Calculated properties

| Crystal | Symmetry | Case | Functional | Remark | Result | measured |
|---|---|---|---|---|---|---|
| Ta2W2Co | I4/mmm | on the lattice of Ta2W2Ru | DFT-r2SCAN | - | C13 155.5 GPa; C33 327.1 GPa; C44 102.7 GPa; largest atomic spin magnetic moment 1.729 Bohr magnetons; Voigt-Reuss-Hill Poisson ratio ν<sub>VRH</sub> 0.307; longitudinal sound velocity v<sub>l</sub> (polycrystalline) 4.702 km/s | - |
| IrCu<sub>7</sub> | P4/mmm, no. 123 | - | vdW-DF-C09 | doubtful: it includes the strain energy of another functional's geometry | ΔE<sub>f</sub> 0.07 eV per atom | - |
| HfSiC<sub>2</sub> | P6<sub>3</sub>mc, no. 186 | - | DFT-PBEsol | doubtful | ⟨ε<sub>∞</sub>⟩ 12.19; n<sub>avg</sub> (long-wavelength limit, mean over directions) 3.491 | - |
| In<sub>3</sub>Ga<sub>3</sub>PAs<sub>5</sub> | R3, no. 146 | -1% [0001] uniaxial strain | r2SCAN0 | - | computed E<sub>g</sub>^dir 1.452 eV | - |
| Li<sub>3</sub>Y<sub>3</sub>Pd<sub>2</sub>PtSi<sub>3</sub> | Imm2, no. 44 | - | DFT-r2SCAN | doubtful | reciprocal of the direction-averaged inverse hole effective mass 0.249 mₑ | - |
| Y<sub>2</sub>MnFe<sub>3</sub>Ge<sub>4</sub> | C222, no. 21 | - | DFT-PBEsol | - | magnetic moment 0.47 Bohr magnetons per atom | - |
| Rb<sub>2</sub>K<sub>2</sub>AgAuP<sub>2</sub> | Pm, no. 6 | biaxial ε<sub>∥</sub> = +0.75%, (010) plane | DFT-PBEsol | - | V/N 29.1 Å³ per atom | - |
| ordered SiS<sub>1.5</sub>Se<sub>0.5</sub> | P1, no. 1 | P1-ordered | DFT (LDA) | - | computed bandgap 2.46 eV | - |
| ordered Sn<sub>0.8</sub>Ge<sub>0.2</sub>Te | I4/mmm, no. 139 | - | DFT-PBEsol | - | bulk modulus K 48 GPa | Sn0.8Ge0.2Te (alloy, Fm-3m): bulk modulus 36.89 GPa (diamond-anvil synchrotron X-ray diffraction at room temperature) |
| LiPtNiGa | F-43m, no. 216 | - | DFT-PBEsol | without LO-TO splitting | highest optical phonon frequency at Γ 465 cm-1 | - |
| Ca<sub>2</sub>VO<sub>4</sub> | I4/mmm, no. 139 | cell parameters taken from Sr<sub>2</sub>VO<sub>4</sub> | MVS | - | density of electronic states g(E) within roughly 0.2 eV on either side of the Fermi level 0.271 states/eV per atom; spin polarization around the Fermi energy 96.67 %; largest atomic spin magnetic moment 0.997 Bohr magnetons | - |
| Pb<sub>4</sub>CdS<sub>5</sub> | R-3m, no. 166 | - | SOGGA11 | doubtful: it includes the strain energy of another functional's geometry | ΔE<sub>f</sub> -0.45 eV per atom | - |
| Ni<sub>4</sub>CuAl<sub>3</sub> | P4/mmm, no. 123 | - | PET-OMat-S (machine-learned potential) | without LO-TO splitting | highest optical phonon frequency at Γ 370 cm-1 | - |
| Ni3PtCu4 | P2/m | - | EAM (force field) | - | Voigt–Reuss–Hill shear modulus 67.30 GPa; Hill-averaged Young's modulus 176.7 GPa; Voigt-Reuss-Hill Poisson ratio ν<sub>VRH</sub> 0.313; longitudinal sound velocity v<sub>l</sub> (polycrystalline) 4.680 km/s; aggregate shear-wave velocity V<sub>S</sub> 2.443 km/s; θ<sub>D</sub>^el 360.4 K | - |
| ordered In<sub>0.5</sub>Ga<sub>0.5</sub>As<sub>0.25</sub>Sb<sub>0.75</sub> | R-3m, no. 166 | -2.25% [0001] uniaxial strain | AM05 | doubtful | density of electronic states g(E) within roughly 0.2 eV on either side of the Fermi level 0.598 states/eV per atom | - |
| ordered AuAl<sub>0.5</sub>Ga<sub>0.5</sub>O<sub>2</sub> | R-3m, no. 166 | - | MACE-MPA-0+D3(BJ) (machine-learned potential) | - | bulk modulus K 161 GPa | - |